## ordered BaSe0.25S1.75 in P1
r2SCAN results
average volume per atom: 30.3 Å3/atom

## SnI2 in P-3m1
SevenNet-l3i5+D3(BJ) (machine-learned potential) results
average volume per atom: 40.2 Å3/atom

## beta-brass (CuZn) in Pm-3m
PBEsol results
average volume per atom: 12.2 Å3/atom
expt.: volume = 12.77 Å³/atom (diffraction)

## GaP
GFN1-xTB (tight binding) results
average volume per atom: 22.5 Å3/atom
expt.: volume = 20.24 Å³/atom (diffraction)